DFT results

We ran HSE06 on SnO (Pbca) and found that its theoretical Eg^dir is 2.46 eV and its theoretical E_gap with SO coupling is 2.22 eV. In experiments on SnO (P4/nmm), the smallest direct gap is 2.27 eV and the band gap is 0.7 eV.
When In4C4PH12ClF12 (Cm) is calculated with HSE06, the theoretical Eg^dir is 3.82 eV and the theoretical E_gap with SO coupling is 3.81 eV.
When PtSb2S4 (Pnma) is calculated with r²SCAN+rVV10, the theoretical Eg^dir is 1.16 eV.
When Li9La2As5 (P63mc) is calculated with HSE06, the theoretical Eg^dir is 2.16 eV and the theoretical E_gap with SO coupling is 1.44 eV.
When As1 Ca2 Mn1 O6 (Cc, monoclinic) is calculated with HSE06, the theoretical Eg^dir is 2.46 eV.
When Al4 In1 N5 (I-4, tetragonal) is calculated with HSE06, the theoretical Eg^dir is 4.16 eV, the D_calc is 4.33 g cm⁻³ and the E_hull (compound itself excluded from the hull) is 59 meV atom⁻¹. When Al0.8In0.2N (alloy, P63mc) is measured, the band gap is 4.44 eV (film, in the basal plane, 300 K, spectroscopic ellipsometry).
We ran HSE06 on Mn1 S3 V2 (R-3c, rhombohedral) and found that its theoretical Eg^dir is 2.93 eV.
We ran r2SCAN on N2 Ti1 Zn1 (P3m1, trigonal) and found that its theoretical Eg^dir is 1.62 eV.
We ran HSE06 on F2 Mg1 (Cmce, orthorhombic) and found that its theoretical Eg^dir is 9.26 eV. In the lab, F2 Mg1 (P42/mnm) shows a band gap of 12.4 eV (reflectance).
We ran r²SCAN+rVV10 on Ag2 Cu1 O4 Sb1 (P2/c, monoclinic) and found that its theoretical Eg^dir is 0.71 eV.
When BaLaCu2O4 (Pmma) is calculated with HSE06, the theoretical Eg^dir is 1.89 eV, the D_calc is 6.40 g cm⁻³ and the E_hull (compound itself excluded from the hull) is 152 meV atom⁻¹.
When BaIn2O4 (P63/mmc) is calculated with r²SCANh, the theoretical Eg^dir is 2.72 eV and the D_calc is 6.08 g cm⁻³. As measured, BaIn2O4 (monoclinic, P21/c) has a band gap of 2.8 eV (powder, diffuse reflectance).